Simulation summary

DFT (LDA) gives MgMn2S4 [Fd-3m] (-4.5% uniaxial strain along [110]) a calculated band gap of 0.00 eV.
DFT-r2SCAN gives AuInI4 [R-3m] a density of states within about 0.4 eV of the Fermi level of 0.779 states/eV per atom.
DFT (LDA) gives In5GaN6 [P3m1] a volume of 14.6 Å³/atom.
Measurements on Si3N4 (P63/m) find a formation enthalpy of -828 kJ/mol (powder, 298.15 K, fluorine combustion calorimetry). DFT-PBE predicts that beta-Si3N4 [P6_3/m] (initialized in the P63 phase) has a formation energy of -1.09 eV/atom.
In experiments on CO2 (Pa-3), the volume is 14.82 Å³/atom (150 K, diffraction). PBEsol+D3 predicts that CO2 [C2/c] has a volume of 7.5 Å³/atom.
GFN1-xTB (tight binding) predicts that ordered Ga0.75Al0.25N [Pm] (42% unlike-species pairs, Pm ordering) has a volume of 12.8 Å³/atom.
DFT-PBEsol gives MgCd3Zn4O8 [Pm] (uniaxially strained by +2.25% along [001], zero transverse strain) (remark: doubtful: the gap is so narrow that the bands may be inverted) a mean electron effective mass of 0.09 m_e.
DFT-PBEsol predicts that PbCdSe2 [R-3m] (biaxially strained by +1.5% in the (0001) plane) has a volume of 25.6 Å³/atom.
PBEsol+U gives SrCeO3 [P3m1] (biaxially strained by -1% in the (0001) plane) (remark: doubtful) a mean electron effective mass of 6.86 m_e.
PBE+D3(BJ) gives PtNiTe2 [R3m] (+1% biaxial strain in the (0001) plane) a lattice constant a of 3.917 Å, a lattice constant c of 18.72 Å, a density of 10.20 g/cm³, a mean distance to the nearest neighbour of 2.549 Å, a shortest distance from Te to its first shell of neighbours of 2.489 Å and a longest distance from Te to its first shell of neighbours of 2.619 Å.
rigid-ion Morse (force field) gives Sn2GeSiO8 [Imm2] (biaxially strained by -2.4% in the (001) plane) an energy relative to the unstrained cell of 17.41 meV/atom and a mean in-plane stress, positive in tension of -11.58 GPa.
DFT-PBE predicts that MgHfTa2O8 [C2] (-0.5% uniaxial strain along [001]) has a volume of 11.2 Å³/atom.